DFT results

LiNO3 (R-3c), +2.25% uniaxial strain along [11-20], other dimensions held / DFT (PBEsol) / static dielectric constant 7.6
Zr2As3PS12 (Pm), +2.25% shear strain between [001] and [010] / DFT (PBE) (remark: doubtful) / static dielectric constant 12.5
defect chalcopyrite zinc indium selenide, +1.5% biaxial strain in the (001) plane / DFT (r2SCAN) / static dielectric constant 10.2
wurtzite zinc sulfide (P6<sub>3</sub>mc) / DFT (PBE) / static dielectric constant 9.2 [lab value: ZnS (F-43m): static permittivity = 8.9 (300 K, oscillator fit to infrared reflectivity)]
YLuO<sub>3</sub> (P-3m1) / DFT (PBEsol) / static dielectric constant 19.2
GaAl2N3 (P3m1), +1% biaxial strain in the (11-20) plane / DFT (PBEsol) / static dielectric constant 9.2
ordered Ge<sub>0.5</sub>Si<sub>2.5</sub>N<sub>4</sub> (I-4), +3% biaxial strain in the (100) plane / DFT (PBEsol) / static dielectric constant 10.1
Ca<sub>2</sub>TiSnO<sub>6</sub> (I4/m) / DFT-LDA / static dielectric constant 47.6
Al2PAs (P3m1), -0.75% biaxial strain in the (0001) plane / DFT (r2SCAN) / static dielectric constant 9.8
cubic sodium selenoantimonate (I-43m) / DFT (PBE) (remark: doubtful) / static dielectric constant 15.1
tetragonal lanthanum oxyfluoride, -2.4% uniaxial strain along [110] / DFT (PBEsol) / static dielectric constant 14.1
Mg<sub>2</sub>ZnO<sub>3</sub> (P-3m1), +1.6% uniaxial strain along [0001] / DFT (PBEsol) / static dielectric constant 15.2
Al<sub>3</sub>PAs<sub>2</sub> (I-4m2) / DFT (r2SCAN) / static dielectric constant 10.0
LiCuBr<sub>2</sub> (P-4m2), +1.5% biaxial strain in the (001) plane, other dimensions held / PBE+D3(BJ) / static dielectric constant 6.0
LaScY<sub>2</sub>O<sub>6</sub> (R3) / DFT (PBE) / static dielectric constant 21.8
silicon nitride (Si<sub>3</sub>N<sub>4</sub>) (Fd-3m), on the lattice of Ge3N4 / DFT (PBE) / static dielectric constant 18.6 [lab value: unstrained Si3N4 (amorphous): static permittivity = 7.2 (298 K)]
TiSiC<sub>2</sub> (P3m1) / DFT (PBE) / static dielectric constant 19.6
anatase-type SnO2 (I41/amd) / DFT (r2SCAN) / static dielectric constant 8.9 [lab value: SnO2 (cassiterite, P42/mnm): static permittivity = 14 (natural mineral grains)]
ordered Mg<sub>0.5</sub>Cd<sub>0.5</sub>S (R3m) / DFT (PBE) / static dielectric constant 8.2
rubidium hexafluorosilicate (Rb<sub>2</sub>SiF<sub>6</sub>) (Fm-3m) / DFT (PBEsol) / static dielectric constant 5.3
InGaAlP<sub>3</sub> (P3m1) / DFT (PBEsol) (remark: doubtful) / static dielectric constant 12.5
h-magnesium oxide, -2.4% biaxial strain in the (11-20) plane / DFT (PBEsol) / static dielectric constant 6.7 [lab value: unstrained MgO (phase not stated): static permittivity = 9.8 (single crystal, 80 K, at 8 GHz)]
wurtzite GaP (P63mc), +1.5% biaxial strain in the (0001) plane / r2SCAN+D3(BJ)-ATM / static dielectric constant 11.3 [lab value: unstrained GaP (cubic, F-43m): static permittivity = 11.11]
LiCuS (P6<sub>3</sub>/mmc), +1% biaxial strain in the (0001) plane / DFT (r2SCAN) (remark: doubtful) / static dielectric constant 42.2